Calculated properties

Within DFT-PBEsol, K2ScCuI6 in Fm-3m is found to have a lowest optical-branch frequency at the BZ center (negative for an imaginary mode) of -35.15 cm⁻¹.
GeTeO₄ in Cmmm, #65 (at the lattice parameters of SnTeO₄) was studied in HSE06@PBE, where its calculated smallest direct gap equals 1.913 eV.
Within PET-MAD-S 1.6 (machine-learned potential), α-Ga2O3 in R-3c (+3% biaxial strain in the (0001) plane) is found to have a strain energy of 24.93 meV/atom and a mean biaxial stress (tension positive) of 13.29 GPa.
Within DFT-PBE, LuIn₂AlO₆ in R3, #146 is found to have a calculated band gap Eg of 2.49 eV.
Within DFT-PBEsol, ordered Hf₀.₅Zr₀.₂₅Ti₀.₂₅O₂ in C222, #21 is found to have a me* of 0.86 mₑ.
Within PET-MAD-S 1.6 (machine-learned potential), Mg₄HfN₄ in P4̄3m, #215 is found to have an E_f of -0.95 eV per atom.
Within DFT-PBEsol, YScGaN₃ in Cm, #8 is found to have an E_f of -1.29 eV per atom.
ScTaMo₂ in P2/m, #10 (+2% (001) biaxial strain) was studied in DFT (LDA), where its N(E) within ~0.2 eV of EF equals 1.045 states/eV per atom and its mean Fermi velocity ⟨vF⟩ equals 3.900 10⁵ m/s.
ordered Cs₀.₅Na₀.₅Au in P4/mmm, #123 was studied in PET-OMat-S (machine-learned potential), where its cell volume per atom equals 31.1 Å3/atom.
2H-SnS₂ was studied in PBE+D3(BJ), where its lattice constant a equals 3.671 Å, its c-axis lattice parameter equals 5.797 Å, its mass density equals 4.486 g/cm³, its avg. NN distance rNN equals 2.585 Å, its min. Sn–1NN distance equals 2.585 Å and its maximum first-shell bond length around tin equals 2.585 Å. Experimentally, it has a = 3.65, c = 5.9 Å (1T layered) and a density of 4.3 g/cm³.
Within DFT-PBEsol, Mg₃Se₂S in Cmc2₁, #36 (+1.5% (010) biaxial strain) is found to have a maximum first-shell bond length around sulfur of 2.470 Å and a (010) out-of-plane strain of -1.659 %.
Within DFT-PBEsol, In₃Al₄P₃As₄ in R3m, #160 (-1.6% [0001] uniaxial strain) is found to have a calculated smallest direct gap of 0.955 eV.